First-principles data

- tetragonal lithium cobalt phosphate [I-4, no. 82]: revPBE largest on-site spin moment 2.417 Bohr magnetons; vs lab value: LiCoPO4 (olivine, Pnma): ordered moment = 3.35 μB (for Co)
- MnCr2O4 [Fd-3m]: MS2 largest on-site spin moment 4.351 Bohr magnetons
- Gd2IrSi3 [P6/mmm]: PBE+U largest on-site spin moment 6.920 Bohr magnetons
- monoclinic VBrCl [Cm, no. 8], at a pressure of 1.5 GPa: DFT-LDA largest on-site spin moment 2.467 Bohr magnetons